[GGA-PBE] IrLi in Fd-3m, #227: net magnetic moment = 0.0 μB per atom
[r²SCAN+D4] N2S3Cl2 (thiodithiazyl dichloride) in P2_1, #4: calculated band gap = 1.8 eV
[r²SCAN+rVV10] KVF3 (potassium vanadium trifluoride) in I4/mcm, #140: volume = 14 Å³ per atom [measured: KVF3 (Pm-3m): volume 14.10 Å³/atom (diffraction)]
[r²SCAN+U+rVV10] ThFeI5Br in P-1, #2: net magnetic moment = 0.0 μB per atom
[r²SCAN] SnPdEu in Pnma, #62: density = 8.81 g/cm³, cohesive energy = 4.04 eV/atom, states at Fermi level = 0.66 per eV per atom
[HSE] NaSiB in P63/mmc: calculated band gap = 0.0 eV
[G₀W₀@HSE06] CoFe3Al2O8 in Imm2, start: HSE06: band gap by G0W0 from HSE06 = 1.96 eV, least direct gap within one spin by G0W0 from HSE06 = 3.82 eV, splitting of the conduction edge between the spins by G0W0 from HSE06 = 1.73 eV, splitting of the valence edge between the spins by G0W0 from HSE06 = 1.86 eV
[GGA-PBE] Ta4CeB5 in Cmmm, #65: volume = 13 Å³ per atom